formula	space group	system	expt.	method	remark	result
As$_2$AuGd	No. 64	-	-	PBE+U	-	magnetic moment per atom 0.00 μ_B/atom
MgO$_3$Si	No. 8	-	MgO3Si (phase not stated): density 3.192 g/cm³ (298 K)	GGA-PBEsol	-	unit cell dimension b 2.813 Å; calculated density 3.366 g cm⁻³; mean distance to the closest neighbouring atom 1.744 Å; conventional unit cell angle β 105.0 degrees
GaNi$_2$Sb	No. 31	+1.2% biaxial strain parallel to (001)	-	GGA-PBEsol	-	DOS within ~0.2 eV of E$_F$ 0.310 states/eV per atom; elastic strain energy 1.807 meV atom⁻¹; average of the two in-plane principal stresses (tension taken as positive) 1.749 GPa
AsBrNaY	No. 160	under 4 GPa	-	DFT-LDA	-	lowest ω$_{opt}$(Γ) (< 0 if imaginary) 98.01 cm^-1
Li$_2$O$_5$Sn$_2$	No. 37	-	-	PBE+D3(BJ)	-	hole effective mass m$_h$* harmonically averaged over directions 3.284 m₀
HfMoS$_4$	-	two-dimensional structure, both in-plane lattice constants changed by +0.75%	-	r²SCAN	-	DOS within ~0.2 eV of E$_F$ 0.460 states/eV per atom
Co$_3$IrSi$_4$	No. 6	-	-	DFT-LDA	-	magnetic moment per atom 0.01 μ_B/atom
CaCo$_{10}$Ti	No. 191	-	-	r²SCAN	doubtful: it includes the strain energy of another functional's geometry	formation energy from the elements 0.05 eV per atom
As$_2$H$_2$O$_{10}$PbRu$_2$	No. 12	-	-	PET-OMat-S (machine-learned potential)	not the ground state	Voigt–Reuss–Hill shear modulus 35.90 GPa; aggregate Young's modulus Y (VRH) 94.57 GPa; VRH Poisson's ratio 0.317; v$_L$ (polycrystal) 4.822 km/s; polycrystalline shear wave velocity 2.495 km/s; θ$_D$ from the mean sound velocity 361.1 K
rosiaite (O$_6$PbSb$_2$)	-	+2.4% biaxial strain parallel to (10$\bar{1}$0)	unstrained O6PbSb2 (P-31m): refractive index 2.092 (at 589 nm, in the basal plane, immersion in Cargille liquids)	GGA-PBEsol	-	lowest ω$_{opt}$(Γ) (< 0 if imaginary) 54.29 cm^-1; ε$_∞$ (isotropic average) 4.522; isotropically averaged refractive index n(λ → ∞) 2.127
AgCu$_2$Ni	No. 11	-1% biaxial strain parallel to (010)	-	DFT-LDA	-	DOS within ~0.2 eV of E$_F$ 0.495 states/eV per atom
cubic SrF2	Fm-3m	-	volume 16.26 Å³/atom (diffraction)	r2SCAN+rVV10	-	cell volume per atom 16.0 Å3/atom